First-principles data

According to DFT (PBEsol), ZrNiAuAl in P3̄m1 has a ρ(300 K) of 36 micro-ohm cm.
According to DFT (r2SCAN), Hf₃ZrV₂N₆ in P6̄m2 (on the lattice of Hf3ZrNb2N6) (remark: doubtful) has a ρ(300 K) of 186 micro-ohm cm.
At the DFT (PBEsol) level, ordered Ta₀.₅Nb₀.₅Co₃ in Fm3̄m (+3% biaxial strain in the (110) plane) shows a ρ(300 K) of 15 micro-ohm cm.
At the DFT (r2SCAN) level, Rh3Mg2In in P4/mmm shows a ρ(300 K) of 5 micro-ohm cm.
At the DFT (r2SCAN) level, PdAuCu in I4mm (on the lattice of PdAuAg) shows a ρ(300 K) of 5 micro-ohm cm.
At the DFT (r2SCAN) level, Ba₂ZrNbO₆ in Fm3̄m (at 6 GPa) shows a ρ(300 K) of 14 micro-ohm cm.
At the DFT (r2SCAN) level, Ca2PdGe in Amm2 shows a ρ(300 K) of 51 micro-ohm cm.
According to DFT (r2SCAN), Ca₃Al₄Zn₂ in P6̄2m (on the lattice of Ca3Al4Sn2) has a ρ(300 K) of 28 micro-ohm cm.
At the DFT (PBEsol) level, Pt₃Zn₅ in Cmmm shows a ρ(300 K) of 10 micro-ohm cm.
At the DFT (r2SCAN) level, PtPdGeSi in Pmn21 shows a ρ(300 K) of 22 micro-ohm cm.
At the DFT (r2SCAN) level, ordered TaW₀.₅Mo₀.₅ in P4/mmm shows a ρ(300 K) of 6 micro-ohm cm.
According to DFT (PBEsol), BaPtZn₂Si in I4mm (on the lattice of BaPtZn2Ge) has a ρ(300 K) of 25 micro-ohm cm.
At the DFT (PBEsol) level, V₄SnC₂Se in P6̄m2 shows a ρ(300 K) of 32 micro-ohm cm.
At the DFT (PBEsol) level, AlCu₃ in P4/mmm shows a ρ(300 K) of 4 micro-ohm cm.
At the DFT (r2SCAN) level, TaZnGa₂ in P4/mmm shows a ρ(300 K) of 22 micro-ohm cm.
At the DFT (PBEsol) level, Y₃AlN in Pm3̄m (+0.8% biaxial strain in the (111) plane) shows a ρ(300 K) of 24 micro-ohm cm.
According to DFT (PBEsol), Hf₃ZrN in Pm3̄m has a ρ(300 K) of 24 micro-ohm cm.
According to DFT (r2SCAN), La2SbTe in P4/mmm has a ρ(300 K) of 24 micro-ohm cm.
At the DFT (r2SCAN) level, AlZn in Cm (on the lattice of AlCu) shows a ρ(300 K) of 4 micro-ohm cm.
According to DFT (r2SCAN), Pt₆Ag₂B in Fm3̄m has a ρ(300 K) of 21 micro-ohm cm.
According to DFT (PBEsol), YHfB4 in P6/mmm (1 + 1 superlattice) has a ρ(300 K) of 8 micro-ohm cm.
At the DFT (r2SCAN) level, ScPt2Ga in I-4m2 shows a ρ(300 K) of 20 micro-ohm cm.
According to DFT (r2SCAN), Zn3AlO4 in I-42m has a ρ(300 K) of 33 micro-ohm cm.
According to DFT (PBEsol), CaNi2Si in R-3m has a ρ(300 K) of 9 micro-ohm cm.
At the DFT (PBEsol) level, Heusler LuPd₂Sn (on the lattice of ScPd2Sn) shows a ρ(300 K) of 37 micro-ohm cm. In the lab, unstrained LuPd2Sn (Fm-3m) shows a resistivity of 64.4 μΩ cm (polycrystal, 300 K, ac van der Pauw four-probe).
At the DFT (PBEsol) level, Sc₂Ru₄ZnGa in P4/mmm shows a ρ(300 K) of 42 micro-ohm cm.
According to DFT (PBEsol), LaPd2Cd in R-3m has a ρ(300 K) of 22 micro-ohm cm.
According to DFT (PBEsol), Li₂PtSn in F4̄3m (remark: doubtful: two programs disagree under PBEsol) has a ρ(300 K) of 9 micro-ohm cm.
According to DFT (r2SCAN), ScZrN in P6̄m2 has a ρ(300 K) of 45 micro-ohm cm.
According to DFT (r2SCAN), SrMgCu2 in R3m has a ρ(300 K) of 14 micro-ohm cm.
At the DFT (PBEsol) level, ordered BaGa₀.₅Al₃.₅ in P4̄m2 shows a ρ(300 K) of 26 micro-ohm cm.
According to DFT (PBEsol), Ir₃Si₂ in P3̄m1 has a ρ(300 K) of 4 micro-ohm cm.